Calculated properties

PET-OMat-S (machine-learned potential) predicts that HfSc2PdCu2Zn3 (No. 38) (biaxially strained by -0.75% in the (001) plane) has an energy relative to the unstrained cell of 0.845 meV/atom and a mean in-plane stress, positive in tension of -1.106 GPa.
GGA-PBEsol gives Sc3ZnC (scandium zinc carbide) (No. 63) a volume of 17.5 Å³/atom.
GGA-PBEsol gives HfTaW2C4 (hafnium tantalum tungsten carbide) (No. 12) (biaxially strained by +1.6% in the (001) plane) a density of states within about 0.2 eV of the Fermi level of 0.252 states/eV per atom, an energy relative to the unstrained cell of 11.99 meV/atom and a mean in-plane stress, positive in tension of 11.24 GPa.
HSE gives tetragonal CaTiO3 (I4/mcm) (-2.25% uniaxial strain along [001]) a calculated smallest direct gap of 3.830 eV, a hole mass (harmonic mean over directions) of 1.718 m_e, an energy relative to the unstrained cell of 6.366 meV/atom and a uniaxial stress, positive in tension of -8.069 GPa. When unstrained CaTiO3 (orthorhombic perovskite, Pnma) is measured, the smallest direct gap is 3.5 eV (Gamma-Gamma, approximate).
GGA-PBEsol predicts that Sr2Ca2Sb2Se (No. 139) has an electron effective mass of 0.26 m_e.
HISS predicts that CoPtNiGa (P4/nmm) (remark: doubtful) has a volume of 13.1 Å³/atom.
r²SCAN+SOC gives Ti3GaC (Pm-3m) a calculated band gap of 0.00 eV.
WC predicts that Ta11NbCr4 intermetallic (No. 221) has a density of states within about 0.4 eV of the Fermi level of 1.233 states/eV per atom.
SOGGA gives C4H8N10O8 (P-1) (at 3 GPa) a hole mass (harmonic mean over directions) of 3.752 m_e.
rev-vdW-DF2 predicts that NbMo3SSe7 (Pm) has a density of states within about 0.4 eV of the Fermi level of 0.380 states/eV per atom.
r²SCAN gives Mn16SiGe (No. 12) a density of states within about 0.4 eV of the Fermi level of 1.124 states/eV per atom.
PET-MAD-S 1.6 (machine-learned potential) predicts that Cu7Cd (Fm-3m) has a volume of 12.6 Å³/atom.
AM05 predicts that BaBi2PdO5 (barium bismuth palladium oxide) (No. 127) (remark: doubtful) has an electron effective mass of 1.26 m_e.
MACE-MPA-0 (machine-learned potential) predicts that Y4SnSbS2 (No. 10) (biaxially strained by -1.6% in the (010) plane) has an energy relative to the unstrained cell of 4.748 meV/atom and a mean in-plane stress, positive in tension of -1.905 GPa.
HSE gives ScHf3C2Te2 (P3m1) a density of states within about 0.2 eV of the Fermi level of 0.250 states/eV per atom.
rev-vdW-DF2 predicts that HfZrSeS5 (No. 6) has an electron effective mass of 0.37 m_e.
rev-vdW-DF2 predicts that Fe2Au3Ge (iron gold germanide) (No. 194) (same cell size and shape as Fe2Cu3Ge) has a calculated band gap of 0.00 eV.
r²SCAN gives LiAlO2 (lithium aluminum oxide) (No. 122) (I-4 atomic arrangement) a volume of 10.0 Å³/atom. Measurements on LiAlO2 (P41212) find a volume of 10.52 Å³/atom (diffraction).
r²SCAN gives ZrTi3C2Se2 (No. 156) a formation energy of -1.27 eV/atom.
r²SCAN predicts that NiAu5In2 intermetallic (No. 25) has a formation energy of -0.10 eV/atom.
HSE predicts that TiAl7 intermetallic (No. 225) (remark: doubtful) has a shear modulus (Hill average) of 31.97 GPa, a Young's modulus (Hill average) of 86.46 GPa, an elastic constant C44 of 33.13 GPa, a Poisson's ratio (Hill average) of 0.352, a longitudinal speed of sound in a polycrystal of 6.761 km/s and a transverse speed of sound in a polycrystal of 3.229 km/s.
GGA-PBEsol predicts that W2Ir3Zn intermetallic (No. 123) has a reflectance at 589 nm of 59.83 %, a refractive index at 589 nm of 4.071, an extinction coefficient at 589 nm of 3.850, a refractive index at 193 nm of 1.522 and an extinction coefficient at 193 nm of 2.511.
HSE predicts that CsCrSb2S7 (C2) has a largest spin moment on one atom of 2.970 μB.
GGA-PBEsol gives Fe5Pt4Ni intermetallic (No. 47) (biaxially strained by +1.2% in the (001) plane) a magnetic moment of 1.62 μB/atom.